Computed values

Formula, Symmetry, System, Method, Calculated energy band gap [eV], experiment
Mo2 Si3 Ti1, "Amm2, #38", uniaxially strained by +0.75% along [010], DFT-r2SCAN, 0.00, -
As1 Ba1 K1, "F-43m, #216", -, DD-r2SCANH, 2.07, -
beta-WB, Cmcm, -2.4% uniaxial strain along [010], DFT-r2SCAN, 0.00, "unstrained WB (Cmcm): band gap 0 eV (a metal, no gap)"
Pb2CdI6, P-31m, -, HSE06+D3, 3.17, -
Hf1 O1 Pb2 S3, "Immm, #71", lattice parameters set to Ba2HfOS3 values, DD-r2SCANH, 1.73, -
Ac1 Cu1 O6 Te1, "P312, #149", strained +2.4% in shear between [11-20] and [0001], DFT-r2SCAN, 1.10, -
rutile tin(IV) oxide, "P4_2/mnm, #136", strained +1.5% in shear between [100] and [001], DFT-HSE06, 2.79, "unstrained SnO2 (tetragonal, P42/mnm): band gap 3.6 eV"
Na3 P1 S3, "R3m, #160", -, GW (G₀W₀@LDA), 3.87, -